Simulation summary

Compound & Symmetry & System & Method & Remark & Result & lab value \\
\hline
CuSr₂TeO₆ & I4/m & (001) plane strained biaxially by +2.4%, remaining dimensions unchanged & GGA-PBEsol & - & largest spin moment on one atom 0.585 μB; energy relative to the unstrained cell 12.93 meV/atom; mean in-plane stress, positive in tension 6.843 GPa & unstrained CuSr2TeO6 (I4/m): ordered moment = 0.69 μB (for Cu, at 1.5 K, by neutron diffraction) \\
NbTi4N5 & R-3m & - & GGA-PBEsol & - & energy of formation -1.8 eV per atom & - \\
Mo₂Nb & P3̄m1 & - & GGA-PBEsol & - & lattice constant a 3.030 Å; lattice constant c 6.187 Å; density 9.614 g/cm³; mean distance to the nearest neighbour 2.673 Å & - \\
Cu₃Co₃Fe₂ & P4mm & - & EAM (force field) & - & lowest optical phonon at the zone centre (negative if imaginary) 126.9 cm⁻¹ & - \\
Ir₂MgSi & Fm3̄m & - & MS2 & doubtful: the average over energy may be far from the value at the Fermi level itself, and can even change the other way & density of states within about 0.2 eV of the Fermi level 0.358 states/eV per atom; mean Fermi velocity 3.331 10⁵ m/s & - \\
HfNiGe & F-43m & - & MACE-MPA-0+D3(BJ) (machine-learned potential) & without LO-TO splitting & top optical phonon 232 cm⁻¹ & - \\
Ga₆InYN₈ & C2/m & - & r²SCAN & - & volume 11 Å³ per atom & - \\
BiTl & Pm3̄m & under an applied pressure of 0.5 GPa & GGA-PBEsol & - & lattice constant a 3.872 Å; density 11.83 g/cm³; mean distance to the nearest neighbour 3.353 Å; shortest distance from Bi to its first shell of neighbours 3.353 Å; longest distance from Bi to its first shell of neighbours 3.353 Å; change in volume -1.032 % & BiTl (CsCl type (B2), Pm-3m) at ambient pressure: a = 3.99 Å \\
EuRhAu2Si2 & Cmmm & - & PBE+U & - & energy of formation -0.5 eV per atom & - \\
FeP2 & Pnnm & on the lattice of FeAs2 & GGA-PBE & - & computed smallest direct gap 0.415 eV & - \\
WMo3SeTe7 & P3m1 & +0.75% biaxial strain in the (0001) plane & rVV10 & - & hole mass (harmonic mean over directions) 1.128 m_e; energy relative to the unstrained cell 1.290 meV/atom; mean in-plane stress, positive in tension 1.051 GPa & - \\
VWCrO₆ & P4̄2₁m & (001)-plane biaxial strain: +2.4% & GGA-PBE & - & computed band gap 0.0 eV & - \\